Simulation summary

compound & symmetry & system & method & cell volume per atom [A^3/atom] & experiment \\
\hline
Tm2Co15Al2 & R-3m & - & GGA-PBE & 13 & - \\
Li$_2$SrNb$_2$Se$_7$ & #139 & - & MACE-MPA-0 (machine-learned potential) & 23 & - \\
spherocobaltite (CoCO$_3$) & - & ferromagnetic configuration & LDA & 9 & CoCO3 (R-3c): volume 9.37 Å³/atom (diffraction) \\
WMoZn$_{12}$ & #166 & biaxially strained by -4.5% in the (0001) plane & MACE-MPA-0 (machine-learned potential) & 15 & - \\
In$_3$Ga & #65 & pressurized to 3 GPa & GGA-PBE & 24 & - \\
ZnGaAlSe4 & I-4 & at 0.5 GPa & r²SCAN & 24 & - \\
tetrataenite (NiFe) & - & +1% uniaxial deformation along [001] & EAM (force field) & 11 & unstrained NiFe (P4/mmm): volume 11.49 Å³/atom (diffraction) \\
W$_7$Co & #229 & - & EAM (force field) & 16 & - \\
Nb3MoN4 & Pm-3m & - & MACE-MPA-0 (machine-learned potential) & 11 & - \\
Ga$_2$SeS & #187 & P$\bar{6}$m2 configuration, 33% heteroatomic pairs & PBE+D3(BJ) & 23 & - \\
high quartz (SiO$_2$) & - & -1% uniaxial deformation along [0001] & r²SCAN & 14 & unstrained SiO2 (P6222): volume 13.23 Å³/atom (diffraction) \\
Zn$_2$TiSiO$_6$ & #146 & - & MACE-MPA-0 (machine-learned potential) & 10 & - \\
NaCl-type LiBr & - & - & rSCAN & 21 & volume 20.81 Å³/atom (diffraction) \\
HfTiN$_2$ & #187 & - & optB88-vdW & 11 & - \\
Mn$_2$NiZn & #123 & -1% uniaxial deformation along [100] & GGA-PBEsol & 12 & - \\
V5NiO9F3 & Cm & - & PBE+U & 11 & - \\